Calculated properties

ordered Mg0.75Zn0.25O in C2/m, -1.6% equibiaxial strain in (010) / PET-OMat-S (machine-learned potential) / volume 9.6 Å³ per atom
HfZr3C2N2 in Pmmm / DFT (r2SCAN) / volume 12.4 Å³ per atom
Pb3Sn3S4Se2 in P3m1 / DFT (r2SCAN) / volume 26.5 Å³ per atom
ZrZnCu4 in F-43m / PET-OMat-S (machine-learned potential) / volume 13.9 Å³ per atom
SrSnSe2 in Cm / LAK / volume 31.7 Å³ per atom
AgIr7 in P4/mmm, -0.5% equibiaxial strain in (110) / DFT (r2SCAN) / volume 14.5 Å³ per atom
MgPbSeS in P1 / rMS-RPBEl / volume 27.6 Å³ per atom
L10 VPt, +1.5% equibiaxial strain in (100) / SCAN / volume 13.9 Å³ per atom [experiment: unstrained VPt (P4/mmm): volume = 14.08 Å³/atom (diffraction)]
TiMo3Ga2C2 in P3m1 / DFT-LDA / volume 12.8 Å³ per atom
ZrMnCoGe in F-43m / DFT (PBEsol) / volume 13.3 Å³ per atom
MgLaCu in P4/nmm / optB88-vdW / volume 23.6 Å³ per atom
LaV2Si2C in P4/mmm / OFR2 / volume 15.2 Å³ per atom
SrPtP2 in P2/m / HISS / volume 21.6 Å³ per atom
AgAlSe2 in P3m1, under uniaxial strain of -0.75% in the [1-100] direction / PBE0 / volume 21.3 Å³ per atom [experiment: unstrained AgAlSe2 (I-42d): volume = 23.83 Å³/atom (diffraction)]
ilmenite-type ZnSiO3 in R-3 / r2SCAN-L / volume 9.1 Å³ per atom [experiment: ZnSiO3 (C2/c): volume = 11.05 Å³/atom (diffraction)]
Mo2WSe6 in Cm, at 1.5 GPa / PET-OMat-S+D3(BJ) (machine-learned potential) / volume 19.2 Å³ per atom
Pd2PtTe3Se3 in R3 / hybrid DFT (HSE06) / volume 22.3 Å³ per atom
CaY2Ru in P4/mmm / MS-B86bl / volume 29.0 Å³ per atom
B11 TiAu / MACE-MPA-0 (machine-learned potential) / volume 16.8 Å³ per atom [experiment: TiAu (Pm-3m): volume = 17.23 Å³/atom (diffraction)]
NiCuGa in Amm2 / DFT (PBEsol) / volume 13.8 Å³ per atom
RhCu2Al4 in I4/mmm / DFT (PBEsol) / volume 14.4 Å³ per atom
ordered K2Se0.5Te0.5 in P4/mmm / PET-MAD-S 1.6 (machine-learned potential) / volume 41.1 Å³ per atom
Ba2SrAl2As4 in C2/m / DFT (PBEsol) / volume 27.3 Å³ per atom
Sr2Ca2Mg2P2BiSb in Cm / DFT (r2SCAN) / volume 29.0 Å³ per atom
V8Pd in I4/mmm, at 3 GPa / DFT (r2SCAN) / volume 13.2 Å³ per atom
ZrAu2 in I4/mmm / DFT (PBEsol) / volume 18.2 Å³ per atom
BaAuAs in P-6m2 / r2SCAN-L / volume 27.8 Å³ per atom
CsKHgTe in F-43m / MS-B86bl / volume 44.9 Å³ per atom
Lu2Sc2InN5 in R3m / DFT (r2SCAN) / volume 12.4 Å³ per atom
CdAs2 in I4_122, at 1.5 GPa / DFT-LDA / volume 23.0 Å³ per atom
Hf2Mn3Ir in R-3m, -3% equibiaxial strain in (11-20) / DFT (r2SCAN) (remark: not the ground state) / volume 15.2 Å³ per atom
TaFeIrZn in F-43m / DFT-LDA / volume 13.3 Å³ per atom